Computed values

## BaAuZn2 (R-3m, rhombohedral), using the BaPdZn2 cell parameters
DFT-HSE06 results
remark: without LO-TO splitting
highest-frequency Γ mode without LO–TO splitting: 168 1/cm

## CsVS3 (C2221, orthorhombic)
DFT-HSE06 results
remark: without LO-TO splitting
highest-frequency Γ mode without LO–TO splitting: 520 1/cm

## In4P3Bi (Amm2, orthorhombic)
GFN1-xTB (tight binding) results
remark: without LO-TO splitting
highest-frequency Γ mode without LO–TO splitting: 301 1/cm

## VW2C2 (Immm)
SevenNet-l3i5 (machine-learned potential) results
remark: without LO-TO splitting
highest-frequency Γ mode without LO–TO splitting: 619 1/cm

## NaCl-type InSe, +1% uniaxial deformation along [001]
rev-vdW-DF2 results
remark: without LO-TO splitting
highest-frequency Γ mode without LO–TO splitting: 100 1/cm
observed: unstrained InSe (gamma (layered), R3m): highest zone-centre phonon 227 cm⁻¹ (Raman)

## V5Ni (P2/m, monoclinic)
DFT-HSE06 results
remark: without LO-TO splitting
highest-frequency Γ mode without LO–TO splitting: 310 1/cm

## Pb2Zn2Se3Te (C2)
MACE-MPA-0 (machine-learned potential) results
remark: without LO-TO splitting
highest-frequency Γ mode without LO–TO splitting: 180 1/cm

## Bi2S2Se (R-3m, rhombohedral)
rev-vdW-DF2 results
remark: without LO-TO splitting
highest-frequency Γ mode without LO–TO splitting: 245 1/cm

## tetragonal Pt2Si, (100)-plane biaxial strain: +1.2%
DFT-HSE06 results
remark: without LO-TO splitting
highest-frequency Γ mode without LO–TO splitting: 326 1/cm

## Fe2AlSi (P4/mmm, tetragonal), (100)-plane biaxial strain: -1.2%
DFT-HSE06 results
remark: without LO-TO splitting
highest-frequency Γ mode without LO–TO splitting: 427 1/cm

## ZrBiSe (Immm, orthorhombic), using the ZrSbSe cell parameters
DFT-PBEsol results
remark: without LO-TO splitting
highest-frequency Γ mode without LO–TO splitting: 238 1/cm

## ZrTiS4Br4 (C2, monoclinic)
BEEF-vdW results
remark: without LO-TO splitting
highest-frequency Γ mode without LO–TO splitting: 555 1/cm

## Sc3VO4Br4 (Fmm2, orthorhombic), at p = 1.5 GPa
HSE06+D3(BJ) results
remark: without LO-TO splitting
highest-frequency Γ mode without LO–TO splitting: 692 1/cm

## Pd2Al (Cmc21, orthorhombic), using the Au2Al cell parameters
PET-MAD-S 1.6 (machine-learned potential) results
remark: without LO-TO splitting
highest-frequency Γ mode without LO–TO splitting: 252 1/cm

## TaMoVCrC2 (P4mm), -1% uniaxial strain along [110]
DFT-PBEsol results
remark: without LO-TO splitting
highest-frequency Γ mode without LO–TO splitting: 711 1/cm

## Ni4Zn3Al (I4/mmm, tetragonal)
DFT-r2SCAN results
remark: without LO-TO splitting
highest-frequency Γ mode without LO–TO splitting: 336 1/cm